Simulation summary

DFT (LDA) run on C7H7Cl2CuN7 (space group P-1), at 3 GPa finished: maximum local spin moment = 0.475 μ_B
mTASK run on Fe2K6O5 (space group Cm, #8) finished: maximum local spin moment = 3.618 μ_B
DFT-r2SCAN run on Co2GeLaSb (space group P4/nmm, #129), constrained to the LaAg2GeSb lattice finished: maximum local spin moment = 2.154 μ_B
DFT-HSE06 run on Mn3Si2Te6 (space group P-31c, #163), at 1.5 GPa (remark: not the ground state) finished: maximum local spin moment = 4.398 μ_B; vs expt.: Mn3Si2Te6 (P-31c) at ambient pressure: ordered moment = 4.55 μB (for Mn, neutron diffraction)
r²SCAN+rVV10 run on Ta2WVTe8 (space group P3m1), +1.6% biaxial strain in the (0001) plane finished: maximum local spin moment = 1.358 μ_B, average of the two in-plane principal stresses (tension taken as positive) = 2.003 GPa
DFT-r2SCAN run on Hf2N5Ru3 (space group I4/mmm, #139) (remark: doubtful: two programs disagree under PBEsol) finished: maximum local spin moment = 1.173 μ_B
DFT (LDA) run on Cu2MnSSe3Si (space group Cm, #8), constrained to the Cu2CdSiSSe3 lattice finished: maximum local spin moment = 4.081 μ_B
DFT-r2SCAN run on In2MnS2Se2 (space group C2, #5), parallel magnetic moments finished: maximum local spin moment = 4.271 μ_B
PBEsol+U run on FOPu (space group P4/nmm, #129) finished: maximum local spin moment = 4.381 μ_B
PBE+U run on Gd10CoSnSb4 (space group I422) finished: maximum local spin moment = 7.240 μ_B
PBEsol+U run on wolframite-type MnMoO4, under biaxial strain of -2.25% in the (001) plane finished: maximum local spin moment = 4.429 μ_B
DFT (LDA) run on alpha-Cl3Ti (space group R-3, #148) finished: maximum local spin moment = 0.874 μ_B
HSE03 run on CrMoN2 (space group P4/mmm, #123), at 6 GPa (remark: doubtful: the run may have ended in a false, metastable or unconverged electronic or spin state) finished: maximum local spin moment = 2.743 μ_B
PBEsol+SOC run on Co3Zn4 (space group R-3m, #166) finished: maximum local spin moment = 1.680 μ_B, largest absolute orbital contribution to an atom's magnetic moment = 0.093 μ_B
DFT-HSE06 run on Y6IrO12 (space group R-3), +1.5% uniaxial strain along [0001] finished: maximum local spin moment = 1.757 μ_B
DFT-r2SCAN run on Ag2MnO6Te (space group R3, #146) finished: maximum local spin moment = 2.852 μ_B, median photon energy of the optical transitions = 4.766 eV